Computed values

Calculations on a (010) slab of Ti4CN3 (space group No. 12) (4.5 Å film) with r2SCAN yield a work function of 3.5 eV. Calculations on a neutral Ga vacancy in a sheet of InGaS2 (36-atom cell) with HSE06 (remark: doubtful) yield an electron affinity of 6.3 eV. Calculations on neutral interstitial oxygen in TaTiC2 (space group No. 166) (28-atom cell) with PBEsol yield a max. displacement of host atoms of 0.231 Å. Calculations on neutral interstitial hydrogen in Mg3Sr3N4 (space group No. 10) (30-atom cell) with PBE yield a max. displacement of host atoms of 1.083 Å. With rVV10, we obtain for PdFe3 (space group Fm-3m) a DOS within ~0.2 eV of EF of 1.032 states/eV per atom, a mean Fermi speed of 2.346 10⁵ m/s, a spin polarisation of the electronic states near the Fermi level of -69.54 % and a largest atomic spin magnetic moment of 2.799 μ_B. With r2SCAN, we obtain for a neutral O vacancy (4-fold site) in Hf2ZrTiO8 (space group I-42m) (24-atom cell, from the pure elements) a defect formation enthalpy ΔHf of 6.0 eV. With optB88-vdW, we obtain for a neutral C vacancy in Ti2HfCN2 (space group P-3m1) (24-atom cell) a DOS within ~0.4 eV of EF of 0.353 states/eV per atom. Calculations on GaP (space group No. 166) with LDA (remark: doubtful: it includes the strain energy of another functional's geometry) yield an E_f of -0.3 eV atom⁻¹. In experiments on GaP (cubic, F-43m), the formation enthalpy is -0.5312 eV/atom (298 K). With PBE+D3(BJ), we obtain for YTaBr8 (space group P2) a mean nearest-neighbour (NN) separation for bromine of 2.562 Å. Calculations on SbOBr (space group P4/nmm) with LDA yield a computed width of the largest electronic gap close to EF of 1.460 eV and a computed energy gap between occupied and unoccupied states of 1.460 eV. With r2SCAN, we obtain for Al substituting for Sn in SnSi2Ge3 (space group P3m1) (1 in 4) a DOS within ~0.4 eV of EF of 0.093 states/eV per atom. With r²SCAN+rVV10, we obtain for the (11-20) surface of RbPb2AsBr2 (space group P-6m2) (8.6 Å film) a specific surface energy of 0.4 J m-2. Calculations on Ni3Cu3Se5S (space group No. 156) with SevenNet-l3i5 (machine-learned potential) yield an incompressibility of 74 GPa. With PBE, we obtain for a (001) surface slab of NiS (about 14 Å thick) a DOS within ~0.2 eV of EF of 0.789 states/eV per atom. With LDA, we obtain for CdAg4MgLi2 (space group No. 12) a DOS within ~0.4 eV of EF of 0.310 states/eV per atom. Calculations on a sheet of As2S3 (space group P-1) (2 layers) with PBE+D3(BJ) yield an average electron effective mass of 1.36 m_0. Calculations on an antimony substitutional on molybdenum in MoTaS2Te2 (space group No. 187) (1 in 4) with rev-vdW-DF2 (remark: doubtful) yield a DOS within ~0.4 eV of EF of 0.575 states/eV per atom. Calculations on the (010) surface of HfTiSi2 (space group Pmc21) (5.1 Å film) with vdW-DF-cx yield a computed band-gap energy of 0.0 eV. With LDA (VWN), we obtain for a (10-11) slab of Au2La (space group No. 191) (10.8 Å film) (remark: doubtful: it includes the strain energy of another functional's geometry) a specific surface energy of 0.9 J m-2. Calculations on diamond-cubic Ge (space group Fd-3m) with MS2 yield a computed minimum direct band gap of 0.426 eV. With vdW-DF2, we obtain for the (100) surface of Co2ZrSi2 (space group I4/mmm) (7.4 Å film) (remark: doubtful: it includes the strain energy of another functional's geometry) a specific surface energy of 2.2 J m-2. With PBE, we obtain for the (11-20) surface of MgZn2Te3 (space group P3m1) (4.4 Å film) an electron affinity of 2.8 eV. With PBE, we obtain for a neutral vacancy on the chlorine sublattice in Ag4Br3Cl (space group No. 221) (32-atom cell, from the pure elements) a defect formation enthalpy ΔHf of 2.5 eV. With PBE+D4, we obtain for Cs2ClBr (space group No. 123) (under +1.2% of biaxial strain in the (001) plane) a computed width of the largest electronic gap close to EF of 4.801 eV and a computed energy gap between occupied and unoccupied states of 4.801 eV. With MACE-MPA-0 (machine-learned potential), we obtain for Si6C3Sn2Ge (space group No. 8) a G_VRH of 36.46 GPa, a VRH Young's modulus of 96.50 GPa, a maximum zone-centre phonon frequency ω_max of the modelled cell of 614.6 1/cm, an alloy formation enthalpy from the R3m parent compounds Si2CSn and Si2CGe of 0.881 meV atom⁻¹, a VRH Poisson's ratio of 0.323 and an empirically predicted hardness HV of 5.506 GPa. With PBEsol, we obtain for GaRhLi2 (space group No. 216) a unit-cell edge length a of 5.910 Å, a density of 6.002 g/cc, a mean NN distance of 2.559 Å and a smallest interatomic separation of 2.559 Å. In the lab, it shows a = 6.032 Å (diffraction). With r2SCAN, we obtain for the (110) surface of RuRhAgAl (space group F-43m) (8.7 Å film) a computed band-gap energy of 0.0 eV. With PW91, we obtain for Zn substituting for Si in Pt4GeSi (space group C2/m) (1 in 4) (remark: doubtful) a DOS within ~0.4 eV of EF of 0.333 states/eV per atom. Calculations on Pd2SrGe2 (space group No. 139) with PBEsol yield a unit-cell edge length a of 4.360 Å, a unit cell dimension c of 10.24 Å, a density of 7.604 g/cc, a mean NN distance of 2.677 Å and a smallest interatomic separation of 2.507 Å. Experiment gives it a = 4.42, c = 10.104 Å (powder XRD). With r²SCAN0, we obtain for InGaAs2 (space group P3m1) a computed minimum direct band gap of 1.414 eV. In the lab, Ga0.5In0.5As (alloy, F-43m) shows a band gap of 0.72 eV (polycrystal, 300 K, direct, n = 5e16 to 2.5e18 cm-3, photoconductivity). With PBEsol, we obtain for a neutral N vacancy (site 3 of 6) in InAl5N6 (space group P3m1) (48-atom cell) (remark: doubtful) a M_tot per cell of 0.233 μ_B and a largest atomic spin magnetic moment of 0.012 μ_B. With HSEsol, we obtain for a tin substitutional on arsenic in Sr3As2O8 (space group No. 166) (1 in 4) a computed width of the largest electronic gap close to EF of 3.737 eV, a computed energy gap between occupied and unoccupied states of 0.000 eV, a M_tot per cell of 1 μ_B and a largest atomic spin magnetic moment of 0.330 μ_B.